Computed values

Ta7CuC8 (space group Fm-3m) (non-spin-polarized) was studied in r²SCAN, where its average volume per atom equals 11.1 Å³/atom.

FeGa (space group R-3m) was studied in r²SCAN, where its average volume per atom equals 13.3 Å³/atom. As measured, it has a volume of 13.33 Å³/atom (diffraction).

Within HSE06, BaSr2BiBr3 (space group P4/mmm) is found to have an average volume per atom of 41.5 Å³/atom.

Within r²SCAN+rVV10, K2BiSbTe4 (space group R-3m) is found to have an average volume per atom of 35.7 Å³/atom.

Within r²SCAN, La7PmBi7IO32 (space group P1) is found to have an average volume per atom of 14.8 Å³/atom.

Within r²SCAN, HfTi2N3 (space group C2/m) is found to have an average volume per atom of 10.3 Å³/atom.

Within r²SCAN, Sr4SnSe2S3 (space group R-3m) is found to have an average volume per atom of 28.3 Å³/atom.

Within r²SCAN, Y3Ni8Ge8 (space group I4/mmm) is found to have an average volume per atom of 15.2 Å³/atom.

Within r²SCAN, Pt3PbSn5 (space group P4/nmm) is found to have an average volume per atom of 23.2 Å³/atom.

Within r²SCAN, LaAl4C3N (space group C2/m) is found to have an average volume per atom of 12.5 Å³/atom.

Within r²SCAN, Hf4BN3 (space group Pm-3m) is found to have an average volume per atom of 12.1 Å³/atom.

Al3RuO6 (space group C2) was studied in HSE06, where its average volume per atom equals 8.9 Å³/atom.